First-principles data

We ran r²SCAN+D3(BJ) on a neutral Zn-site vacancy (V$_{Zn}$) (next to 12 Zn) in Zn$_7$Al (Fm-3m, No. 225) (32 atoms/cell) and found that its density of states within about 0.4 eV of the Fermi level is 0.276 states/eV per atom.
We ran r2SCAN meta-GGA on Zr$_2$TiPt$_4$Si$_4$ (Immm, No. 71) and found that its transverse speed of sound in a polycrystal is 2.946 km/s and its elastic Debye temperature is 388.3 K.
We ran optPBE-vdW on a Ge-for-P substitution (Ge$_{P}$) (next to 1 Ga and 3 In) in In$_5$Ga$_2$P$_2$As$_5$ (Cm, No. 8) (sublattice concentration 1/6) (remark: doubtful: it includes the strain energy of another functional's geometry) and found that its substitution energy is 1.33 eV.
When Hf$_2$Pt$_2$InSb (I-42d, No. 122) is calculated with DFT (PBEsol), the calculated smallest direct gap is 0.887 eV.
When the (001) surface of Mg2LaY2 (Cmcm) (11.0 Å film) is calculated with mBEEF, the calculated band gap is 0.00 eV.
We ran r²SCAN+SOC on a SrPdSb(100) slab (I4$_1$md, No. 109) (6.7 Å thick) (remark: doubtful: it includes the strain energy of another functional's geometry) and found that its surface energy is 0.98 J/m2.
We ran r²SCAN+rVV10 on a Ga-for-Hf substitution (Ga$_{Hf}$) in HfS$_3$ (P2$_1$/m, No. 11) (sublattice concentration 1/8) and found that its substitution energy is 5.14 eV.
When Ta substituting for Ti in ZrTi2Te6 (P-31m) (1 in 6) is calculated with r2SCAN meta-GGA (remark: doubtful: it includes the strain energy of another functional's geometry), the substitution energy is 1.34 eV.
We ran r2SCAN meta-GGA on ScIn$_3$Si$_4$O$_{14}$ (R-3m, No. 166) and found that its electron effective mass is 0.36 m_e.
When the neutral Bi self-interstitial (Bi$_{i}$) in CuBiMo$_2$O$_8$ (P1, No. 1) (36 atoms/cell) is calculated with r2SCAN meta-GGA (remark: doubtful), the largest spin moment on one atom is 0.484 μB.
When SrZn$_2$ (P6$_3$/mmc, No. 194) is calculated with DFT (PBEsol), the volume is 21.4 Å³/atom. Measurements on SrZn2 (Imma) find a volume of 24.28 Å³/atom (diffraction).
When Cr$_3$W$_3$B$_8$ (P-1, No. 2) is calculated with r2SCAN meta-GGA (remark: doubtful), the formation energy is -0.31 eV/atom.
When NbW$_3$S$_6$Se$_2$ (P3m1, No. 156) is calculated with r²SCAN+D3(BJ), the density of states within about 0.4 eV of the Fermi level is 0.202 states/eV per atom.
We ran MACE-MPA-0 (machine-learned potential) on a neutral Zn-site vacancy (V$_{Zn}$) in Ir$_2$Zn$_2$Ga (P4/mbm, No. 127) (pure-element reservoirs, 30-atom supercell) and found that its formation energy is 1.74 eV.
When an I-for-Br substitution (I$_{Br}$) in Fr$_2$ScTlBr$_6$ (Fm-3m, No. 225) (sublattice concentration 1/24) is calculated with HSE06 hybrid DFT, the calculated widest gap near the Fermi level is 3.975 eV and the calculated gap between filled and empty levels is 3.975 eV.
We ran r²SCAN+rVV10 on Tl$_2$MnSiSe$_4$ (I-42m, No. 121) (remark: not the ground state) and found that its calculated band gap is 0.71 eV.
We ran DFT-LDA on a Sb-for-Ge substitution (Sb$_{Ge}$) in Ca$_2$GaGeAs (P2$_1$/m, No. 11) (sublattice concentration 1/6) (remark: doubtful: it includes the strain energy of another functional's geometry) and found that its substitution energy is -0.50 eV.
We ran HSE12s on a two-dimensional (2D) nanosheet of ordered GaSe$_{0.5}$S$_{0.5}$ (Pm, No. 6) (number of layers: 2) (remark: doubtful) and found that its electron effective mass is 0.42 m_e.
When a Mg$_3$S$_2$Se(100) slab (Immm, No. 71) (9.3 Å thick) is calculated with r²SCAN+SOC (remark: doubtful: it includes the strain energy of another functional's geometry), the surface energy is 0.98 J/m2.
When an ordered ZnS$_{0.6}$Se$_{0.4}$(100) slab (Imm2, No. 44) (3.9 Å thick) is calculated with N12 (remark: doubtful: it includes the strain energy of another functional's geometry), the surface energy is 0.25 J/m2.
When a neutral O vacancy (3-fold site) in BiTaO4 (Pnc2) (24-atom cell, from the pure elements) is calculated with HSE06 hybrid DFT (remark: doubtful: it includes the strain energy of another functional's geometry), the formation energy is 4.46 eV.
We ran optB86b-vdW+U on Al substituting for Mn in Ba2MnS3 (Pnma) (25% Al) (remark: not the ground state; doubtful: the moment doesn't fit the electron count, so bands are partly filled on this k-mesh) and found that its net spin moment of the cell is 14.54 μB and its largest spin moment on one atom is 4.454 μB.
When In$_2$Al$_3$As$_4$Sb (Imm2, No. 44) is calculated with HSE06 hybrid DFT, the formation energy is -0.45 eV/atom.
We ran SCAN+rVV10 on a Nb$_5$S$_2$(110) slab (I4/mmm, No. 139) (7.1 Å thick) and found that its work function is 4.14 eV.